β-zinc diphosphide (P21/c), beryllium atom occupying a zinc lattice site (site 1 of 2), 1 in 8 by TASK => calculated widest band gap in the vicinity of the Fermi level 1.401 eV, calculated energy separation between the highest filled and lowest empty states 1.401 eV; vs experiment: undoped ZnP2 (P21/c): band gap = 1.6 eV (a direct gap, at an unstated temperature, from exciton absorption spectra)
NiAs-type barium oxide (P63/mmc) by DD-r2SCANH => calculated widest band gap in the vicinity of the Fermi level 4.704 eV, calculated energy separation between the highest filled and lowest empty states 4.704 eV; vs experiment: BaO (NaCl structure, Fm-3m): band gap = 3.98 eV (2 K, direct, at X)
Mg3Pb5S8 (Amm2), neutral vacant sulfur site (site 2 of 6), 32-atom cell by DFT-HSE06 => calculated widest band gap in the vicinity of the Fermi level 1.024 eV, calculated energy separation between the highest filled and lowest empty states 1.024 eV
Hf5ZrN4O6 (Cm), neutral vacant hafnium site (site 3 of 5), 32-atom cell by B3LYP => calculated widest band gap in the vicinity of the Fermi level 2.793 eV, calculated energy separation between the highest filled and lowest empty states 1.159 eV, net spin magnetisation per cell 4 μB, maximum local spin moment 1.138 μB
Cu4In3AlSe8 (P1), Hg substituting for In (site 1 of 3), 1 in 6 by r2SCAN+SOC => calculated widest band gap in the vicinity of the Fermi level 0.305 eV, calculated energy separation between the highest filled and lowest empty states 0.000 eV; vs experiment: CuIn0.75Al0.25Se2 (alloy, I-42d): band gap = 1.25 eV (film, long-wavelength edge of solar-cell quantum efficiency)
In5Ga3Se5S3 (P3m1), antimony atom occupying a sulfur lattice site (site 1 of 3), 1 in 9 by HSE06+D3(BJ) => calculated widest band gap in the vicinity of the Fermi level 0.538 eV, calculated energy separation between the highest filled and lowest empty states 0.351 eV, net spin magnetisation per cell 1 μB, maximum local spin moment 0.256 μB
Ba2RuAlO6 (R-3m) by DFT-HSE06 (remark: not the ground state) => calculated widest band gap in the vicinity of the Fermi level 2.034 eV, calculated energy separation between the highest filled and lowest empty states 2.034 eV, maximum local spin moment 1.783 μB
CsGeO6I (P312), neutral Li interstitial, 27-atom cell by r2SCAN+rVV10 => calculated widest band gap in the vicinity of the Fermi level 2.428 eV, calculated energy separation between the highest filled and lowest empty states 0.326 eV
Sc2IrBiO8 (Cmmm), neutral antisite bismuth on the scandium sublattice, 24-atom cell by r2SCAN+D3(BJ) (remark: not the ground state; doubtful: the moment doesn't fit the electron count, so bands are partly filled on this k-mesh) => calculated widest band gap in the vicinity of the Fermi level 0.564 eV, calculated energy separation between the highest filled and lowest empty states 0.000 eV
Cu2HgSiS4 (Pmn21), lead atom occupying a mercury lattice site, 1 in 4 by DFT-HSE06 => calculated widest band gap in the vicinity of the Fermi level 1.794 eV, calculated energy separation between the highest filled and lowest empty states 1.794 eV
Ba7Sr4Ca (P-3m1), Y substituting for Sr (site 1 of 2), 1 in 16 by B3LYP (remark: doubtful) => calculated widest band gap in the vicinity of the Fermi level 0.496 eV, calculated energy separation between the highest filled and lowest empty states 0.496 eV, net spin magnetisation per cell 3 μB, maximum local spin moment 0.299 μB
chalcopyrite zinc tin phosphide (I-42d), nitrogen atom occupying a phosphorus lattice site, 1 in 16 by GW (G0W0@r2SCAN) => calculated widest band gap in the vicinity of the Fermi level 0.930 eV, calculated energy separation between the highest filled and lowest empty states 0.930 eV; vs experiment: undoped ZnSnP2 (chalcopyrite, I-42d): band gap = 1.45 eV